Calculated properties

| crystal | symmetry | system | experiment | functional | remark | result |
|---|---|---|---|---|---|---|
| Al | Fm-3m | - | shear modulus 26 GPa (typical value), Young's modulus 69 GPa (wire), C11 108 GPa (fcc), C12 61 GPa (face-centred cubic, literature experiment) | PBE | - | density of states at the Fermi level 0.396 states/eV per atom; mean Fermi speed 15.10 10⁵ m/s; G<sub>Hill</sub> 31.52 GPa; Young's modulus (Voigt–Reuss–Hill average) 83.41 GPa; single-crystal elastic constant C11 114.4 GPa; single-crystal elastic constant C12 60.70 GPa |
| YSi (yttrium monosilicide) | Fm-3m | - | - | LDA (VWN) | - | N(E) within ~0.2 eV of E<sub>F</sub> 0.895 states/eV per atom; mean Fermi speed 5.325 10⁵ m/s |
| TiPbLiH<sub>6</sub> | I-4m2 | - | - | rSCAN | doubtful: the average over energy may be far from the value at the Fermi level itself, and can even change the other way | N(E) within ~0.4 eV of E<sub>F</sub> 0.300 states/eV per atom; spin polarization near the Fermi level 61.87 % |
| LaB<sub>6</sub> (lanthanum hexaboride) | Pm-3m | [110], [001] shear strain component = +1.5% | - | PBEsol | - | N(E) within ~0.2 eV of E<sub>F</sub> 0.136 states/eV per atom |
| CoIn<sub>2</sub>F<sub>4</sub> | I4/mmm | - | - | LDA | doubtful: it includes the strain energy of another functional's geometry | formation energy per atom -1.67 eV/atom |
| CuFe | P-6m2 | -3% biaxial strain in the (10-10) plane, other dimensions held | unstrained CuFe (alloy, Fm-3m): saturation moment per atom 1.162 μB (0 K, saturation magnetization) | r2SCAN | - | total magnetic moment per atom 1.37 μ_B/atom |
| MnTiSr<sub>2</sub>O<sub>6</sub> | P4/mmm | - | - | PBE | not the ground state; doubtful | N(E) within ~0.2 eV of E<sub>F</sub> 0.057 states/eV per atom; spin polarization near the Fermi level 98.03 % |
| CuAg<sub>2</sub>Co | P2/m | under biaxial strain of +0.8% in the (010) plane | - | EAM (force field) | - | strain-induced change in total energy 1.239 meV/atom; avg. in-plane stress (+ = tension) 1.698 GPa |